First-principles data

Bi2Se3, sheet
functional: GGA-PBEsol
ionization potential (IP): 6.0 eV

W2Ta (#164), (10-10) surface plane, 15.8 Å thick
functional: WC
mean density of states in a window of roughly ±0.2 eV centred on E_F: 0.698 states/eV per atom

TiSn3S8 (#166), neutral tin monovacancy (VSn), 24-atom supercell
functional: LDA
calculated widest band gap in the vicinity of the Fermi level: 0.709 eV
calculated energy separation between the highest filled and lowest empty states: 0.709 eV

PtPdGeSi (#31)
functional: WC
mean density of states in a window of roughly ±0.4 eV centred on E_F: 0.265 states/eV per atom

MoWS4 (C2/m), sheet, 1 layer
functional: PBE+D3(BJ)
calculated smallest direct gap: 1.789 eV
measured: bulk Mo0.5W0.5S2 (alloy, P63/mmc): smallest direct gap = 1.86 eV (300 K, A exciton transition energy, exciton binding not added)

HfC (P63mc), (10-10) surface, 9.8 Å film
functional: GGA-PBEsol
mean nearest-neighbour (NN) spacing: 2.128 Å
film thickness measured between the outermost atomic centers: 8.911 Å
min. internuclear distance: 1.992 Å

Cu2Sb-type MnAlGe, (100) surface plane, 7.8 Å thick
functional: GGA-PBE
mean nearest-neighbour (NN) spacing: 2.513 Å
film thickness measured between the outermost atomic centers: 6.223 Å
min. internuclear distance: 2.474 Å

Ni4GeSi, (010) film, about 10 Å thick (on the ordered crystal's own axes), with Ti for the outermost Ge
functional: GGA-PBE
mean density of states in a window of roughly ±0.2 eV centred on E_F: 0.658 states/eV per atom

TiAl3-type VPd3, (100) surface plane, 3.8 Å thick
functional: PBE+rVV10L
mean density of states in a window of roughly ±0.2 eV centred on E_F: 1.178 states/eV per atom
spin polarisation in the vicinity of the Fermi level: 27.37 %
maximum atom-resolved spin moment: 1.236 Bohr magnetons

BaSrTi2O6 (#8), substitutional nitrogen on the oxygen site (NO) (site 4 of 4), 16.7% N substitution
functional: LDA
net spin magnetization integrated over the cell: 1 Bohr magnetons
maximum atom-resolved spin moment: 0.281 Bohr magnetons

CdZnTe2 (P3m1), As substituting for Te (next to 3 Cd and 1 Zn), 25% As
functional: GGA-PBE
lattice parameter a: 4.379 Å
c lattice constant: 7.396 Å
doped-site bond distance d_avg, averaged over the 4 nearest neighbours: 2.623 Å
per-atom volume change ΔV/V_0: -5.629 %

Th2S3-type Ti2O3 (#62), (100) surface plane, 7.9 Å thick
functional: GGA-PBE
work function: 4.4 eV
measured: Ti2O3 (R-3c): work function = 3.9 eV (single crystal, (10-12) face, UHV cleaved)

K4PtNi (R-3m), (11-20) surface, 5.3 Å film
functional: GGA-PBEsol
mean nearest-neighbour (NN) spacing: 3.103 Å
film thickness measured between the outermost atomic centers: 2.946 Å
min. internuclear distance: 3.087 Å

Mn4Co3IrSi4 (#6)
functional: PET-OMat-S (machine-learned potential)
incompressibility: 158 GPa

Nb2S3Te (Pmn21), sheet, 3 layers
functional: GGA-PBEsol
mean density of states in a window of roughly ±0.2 eV centred on E_F: 0.752 states/eV per atom

HgAlInS2Se2 (#5), substitutional antimony on the mercury site (SbHg), sublattice concentration 1/5
functional: r²SCAN
remark: doubtful: it includes the strain energy of another functional's geometry
substitution energy E_sub: 1.9 eV

TlSbPF (#160), substitutional arsenic on the antimony site (AsSb), sublattice concentration 1/7
functional: GGA-PBE
lattice parameter a: 3.792 Å
c lattice constant: 24.71 Å
doped-site bond distance d_avg, averaged over the 3 nearest neighbours: 2.427 Å
per-atom volume change ΔV/V_0: -0.724 %

L12 LaTl3, (111) surface plane, 5.5 Å thick
functional: GGA-PBEsol
calculated energy band gap: 0.0 eV
measured: bulk LaTl3 (AuCu3 type, Pm-3m): band gap = 0 eV (a metal, no gap)

Mo3S4Se2, neutral molybdenum monovacancy (VMo) (next to 3 S and 3 Se) in a sheet, 27-atom supercell
functional: LDA
electron affinity (EA): 5.3 eV

ordered Ta0.75Nb0.25 (#225), neutral tantalum monovacancy (VTa) (next to 8 Ta), Nb-rich limit, 32-atom supercell
functional: GGA-PBEsol
energy of formation: 3.1 eV

CsAlBr4 (#62)
functional: WC
cell volume per atom: 37 Å^3/atom
measured: volume = 38.05 Å³/atom (293 K, diffraction)

HfZr2TiO8 (#6), neutral oxygen monovacancy (VO) (site 4 of 8), 24-atom supercell
functional: r²SCAN
calculated widest band gap in the vicinity of the Fermi level: 2.126 eV
calculated energy separation between the highest filled and lowest empty states: 0.532 eV

Ca3BN3 (#123), substitutional silicon on the nitrogen site (SiN) (next to 1 B), sublattice concentration 1/12
functional: PBE+D3(BJ)
remark: doubtful: it includes the strain energy of another functional's geometry
substitution energy E_sub: 4.7 eV

Sn3PtSe8 (C2/m)
functional: GLLB-SC
hole effective mass (harmonic mean over directions): 0.307 m0

Li4NH (#88)
functional: B3LYP
calculated energy band gap: 3.6 eV

TaW (#67), (010) surface plane, 6.9 Å thick
functional: r²SCAN
calculated energy band gap: 0.0 eV

zinc-blende InSb (F-43m), Cd substituting for In, 1 in 16
functional: r²SCAN
substitution energy E_sub: 0.5 eV

AlBN2, (11-20) surface slab, ~9 Å slab cut parallel to {110} of the cubic parent structure, with P occupying the outermost N sites
functional: PBE+D3(BJ)
ionization potential (IP): 5.3 eV

ordered Al0.25In0.75N (#221)
functional: WC
remark: doubtful: it includes the strain energy of another functional's geometry
alloy formation enthalpy from the Fm-3m parent compounds AlN and InN: 184.0 meV atom⁻¹

WMo2N3 (#187), (11-20) surface plane, 5.7 Å thick
functional: GGA-PBE
work function: 4.4 eV

CdHgSSe (#25)
functional: GGA-PBEsol
lattice parameter a: 4.218 Å
unit-cell parameter b: 4.233 Å
c lattice constant: 5.987 Å

Pb2Sn2S2TeSe (#6)
functional: GGA-PBEsol
cell volume per atom: 27 Å^3/atom